First-principles data

C$_{11}$Si (Cm) by PBEsol -> direction-averaged hole mass m$_{h}$ (harmonic mean) 0.488 m₀
indium monoselenide (InSe), isolated sheet, +2% uniaxial strain along the shortest lattice vector by PBEsol -> CBM effective mass 0.32 m₀
Co$_{6}$NbTi (P$\bar{6}$m2), +1.5% [0001]/[1$\bar{1}$00] shear strain by MACE-MPA-0 (machine-learned potential) -> strain energy 0.497 meV atom⁻¹, shear stress 0.882 GPa
AsMoP (Cm), +1.6% uniaxial deformation along [100] by PBEsol -> near-Fermi-level density of states (DOS, window half-width ≈ 0.2 eV) 0.298 states/eV per atom, strain energy 4.006 meV atom⁻¹, longitudinal stress in uniaxial tension (+) or compression (−) 5.102 GPa
Mo$_{3}$N$_{8}$Ta$_{4}$W (C2/m) by PET-OMat-S (machine-learned potential) -> VRH shear modulus G 208.1 GPa, Hill Young's modulus E$_{H}$ 519.2 GPa, ν$_{VRH}$ 0.247, longitudinal sound velocity v$_{l}$ (polycrystalline) 6.920 km s⁻¹, transverse elastic wave velocity in the polycrystal 4.008 km s⁻¹, Debye temperature derived from elastic moduli 605.3 K
WMoS3Se (P3m1), -1% biaxial strain in the (0001) plane by PET-MAD-S 1.6+D3(BJ) (machine-learned potential) -> strain energy 3.529 meV atom⁻¹, average in-plane normal stress (+ tensile, − compressive) -3.001 GPa
MgS$_{4}$Zn$_{3}$ (Pmm2), biaxial ε$_{∥}$ = +2%, (001) plane by r2SCAN -> theoretical direct band gap 2.634 eV [measured: Zn0.75Mg0.25S (alloy, P63mc): band gap = 3.95 eV (film, 300 K, optical transmission)]
2H-gallium phosphide, biaxial ε$_{∥}$ = +1.5%, (0001) plane by r2SCAN -> static dielectric constant 11 [measured: unstrained GaP (zincblende, F-43m): static permittivity = 11.1 (298 K)]
MnFe2O4 (Fd-3m) by PBE -> near-Fermi-level density of states (DOS, window half-width ≈ 0.4 eV) 0.677 states/eV per atom, spin polarization around the Fermi energy -79.90 %, largest local magnetic moment (spin contribution) 4.105 Bohr magnetons [measured: ordered moment = 4.6 μB (spinel, for Mn, 4.2 K, tetrahedral A-site average, about 81% Mn, rest Fe, neutron diffraction)]
antifluorite dimagnesium carbide by PBEsol -> static dielectric constant 17
CdHgSeTe (R3m), under an applied pressure of 3 GPa by PBE -> relative volume variation -6.426 %
PbO (P4/nmm) by r²SCAN+rVV10 -> ΔE$_{f}$ -1.3 eV/atom [measured: formation enthalpy = -217.3 kJ/mol (litharge, 298 K)]
S$_{10}$SbTa$_{3}$ (Pm) by PBE (remark: doubtful: the gap is so narrow that the bands may be inverted) -> direction-averaged hole mass m$_{h}$ (harmonic mean) 0.871 m₀
F$_{3}$Ni$_{2}$P$_{3}$Ti$_{2}$ (R3) by PBE -> theoretical density 3.443 g/cm3, average nearest-neighbor distance 2.071 angstrom, lattice parameter a 5.455 angstrom, c lattice constant 20.39 angstrom, average distance from the P site to its 4 nearest neighbors 2.332 angstrom
Ge$_{3}$Sn (P$\bar{4}$m2) by PBEsol -> near-Fermi-level density of states (DOS, window half-width ≈ 0.2 eV) 0.055 states/eV per atom
Nb$_{3}$O$_{8}$V (C2/m) by SCAN -> total magnetic moment per atom 0.3 μ_B/atom
epsilon-iron monosilicide (P2$_{1}$3), biaxial ε$_{∥}$ = +1%, (111) plane by TPSS -> theoretical direct band gap 0.226 eV [measured: unstrained FeSi (cubic FeSi (B20), P213): smallest direct gap = 0.07 eV (single crystal, 7 K, spectroscopic ellipsometry)]
NiAg (P4/mmm) by PBE -> ΔE$_{f}$ 0.3 eV/atom
AlInN$_{4}$Y$_{2}$ (P$\bar{4}$m2), uniaxial [100] strain of +1%, laterally clamped by PBE -> average nearest-neighbor distance 2.143 angstrom, minimum first-shell distance around Al 1.966 angstrom, maximum first-shell bond length around aluminum 1.980 angstrom
germanium diselenide (GeSe$_{2}$), isolated sheet by r2SCAN -> lattice parameter a 3.605 angstrom, average nearest-neighbor distance 2.559 angstrom, thickness d from the bottommost to the topmost atom 2.977 angstrom, minimum first-shell distance around Se 2.559 angstrom, maximum first-shell bond length around selenium 2.559 angstrom
O$_{6}$ScSr$_{2}$Ta (C2/c) by SevenNet-l3i5+D3(BJ) (machine-learned potential) -> cell volume per atom 13 Å^3/atom
C$_{2}$MnNiO$_{6}$ (R$\bar{3}$) by PET-OMat-S (machine-learned potential) -> B$_{0}$ 109 GPa
AlMoRu$_{2}$ (Fm$\bar{3}$m) by PBE -> Debye temperature derived from elastic moduli 414.1 K
Al$_{2}$GaInN$_{4}$ (P$\bar{4}$2m) by PBE -> frequency of the lowest Γ-point optical mode (negative values denote imaginary frequencies) 152.1 1/cm, orientationally averaged electronic relative permittivity ε$_{r}$,∞ 5.756